First-principles data

| Crystal | Space group | Functional | Remark | Result | experimental value |
|---|---|---|---|---|---|
| wurtzite BeO | P63mc | SCAN | - | a 2.687 Å; unit-cell parameter c 4.366 Å | a = 2.7, c = 4.38 Å (wurtzite) |
| CoPt3 | Pm-3m | vdW-DF2 | - | a 4.022 Å | a = 3.831 Å (ordered Cu3Au type) |
| L12 Mn₃Ir | Pm-3m, #221 | optB86b-vdW | - | a 3.654 Å | a = 3.77 Å |
| LuNiSi3 | Cmmm | PBE+D3 | - | a 3.851 Å; unit-cell edge length b 20.723 Å; unit-cell parameter c 3.842 Å | - |
| Cs2AgF4 | Cmce | SCAN | - | a 14.245 Å; unit-cell edge length b 6.429 Å; unit-cell parameter c 6.427 Å | - |
| Sr2Si5N8 | Pmn21 | r²SCAN0 | - | a 5.679 Å; unit-cell edge length b 6.805 Å; unit-cell parameter c 9.284 Å | - |
| Ba2HgS5 | Pnma | RPBE | - | a 12.400 Å; unit-cell edge length b 9.042 Å; unit-cell parameter c 8.697 Å | a = 12.19, b = 8.677, c = 8.371 Å (293 K, diffraction, on the paper's own axes) |
| inverse spinel CuFe₂O₄ | Imma, #74 | revPBE | - | a 5.805 Å; unit-cell edge length b 5.817 Å; unit-cell parameter c 9.095 Å | - |
| Cl4 Zr1 | P2/c, #13 | r²SCAN0 | - | a 6.520 Å; unit-cell edge length b 7.613 Å; unit-cell parameter c 6.274 Å; β 108.29 ° | a = 6.361, b = 7.407, c = 6.256 Å (X-ray diffraction, on the paper's own axes) |
| CaGeO3 perovskite | Pnma | PBE0 | - | a 5.281 Å; unit-cell edge length b 7.440 Å; unit-cell parameter c 5.255 Å | a = 5.261, b = 5.27, c = 7.447 Å (orthorhombic GdFeO3-type perovskite, single crystal, 300 K, Pbnm setting, single-crystal X-ray diffraction, on the paper's own axes) |
| K1 O10 V4 | Cmcm, #63 | revPBE | it relaxed far from the starting structure | a 3.661 Å; unit-cell edge length b 11.451 Å; unit-cell parameter c 24.814 Å | a = 3.678, b = 11.612, c = 18.633 Å (diffraction, on the paper's own axes) |
| sodium beta-alumina (NaAl₁₁O₁₇) | - | AM05 | - | a 5.616 Å; unit-cell parameter c 22.669 Å | a = 5.594, c = 22.53 Å (β-alumina) |
| monoclinic W₁₈O₄₉ | - | rVV10 | - | a 14.223 Å; unit-cell edge length b 3.834 Å; unit-cell parameter c 17.950 Å; β 110.55 ° | a = 18.329, b = 3.784, c = 14.037 Å (polycrystal, powder X-ray diffraction, on the paper's own axes) |
| double perovskite Ba₂CoWO₆ | - | HSEsol | - | a 8.024 Å | a = 8.106 Å (cubic double perovskite, rock-salt ordered, 300 K, neutron powder diffraction) |
| xenotime TmPO₄ | - | rev-vdW-DF2 | - | a 6.824 Å; unit-cell parameter c 5.982 Å | a = 6.83, c = 5.98 Å (xenotime, single crystal, single-crystal X-ray diffraction) |
| Dy2 O3 | Ia-3, #206 | PBE0 | - | a 10.598 Å | a = 10.667 Å (cubic C-type (bixbyite)) |
| Cs1 H2 O4 P1 | P2₁/m, #11 | optB86b-vdW | - | a 4.921 Å; unit-cell edge length b 6.239 Å; unit-cell parameter c 7.819 Å; β 108.28 ° | a = 7.899, b = 6.325, c = 4.89 Å (200 K, experimental value quoted from Frazer et al., on the paper's own axes) |
| KEuPSe4 | P21/m | rev-vdW-DF2 | - | a 6.790 Å; unit-cell edge length b 6.877 Å; unit-cell parameter c 8.947 Å; β 107.88 ° | a = 6.847, b = 6.952, c = 9.044 Å (crystal structure refinement, on the paper's own axes) |
| La1 P12 Ru4 | Im-3, #204 | RPBE | - | a 8.149 Å | a = 8.06 Å (filled skutterudite) |
| HgF | I4/mmm | vdW-DF3-opt2 | - | a 3.699 Å; unit-cell parameter c 10.971 Å | a = 3.66, c = 10.9 Å (calomel type (D3_1)) |
| B2 Hf1 O5 | P2₁/c, #14 | BLYP | - | a 4.465 Å; unit-cell edge length b 7.010 Å; unit-cell parameter c 9.109 Å; β 90.55 ° | a = 4.385, b = 6.906, c = 8.976 Å (X-ray diffraction, on the paper's own axes) |
| Au2 Y1 | I4/mmm, #139 | DFT (r2SCAN) | - | a 3.728 Å; unit-cell parameter c 9.012 Å | a = 3.691, c = 8.959 Å (MoSi2 type) |
| rock-salt PrAs | - | HSEsol | - | a 6.025 Å | a = 6.009 Å (NaCl type) |
| phenakite (Be₂SiO₄) | - | BLYP | - | a 12.632 Å; unit-cell parameter c 8.363 Å | a = 12.438, c = 8.231 Å (298 K, diffraction) |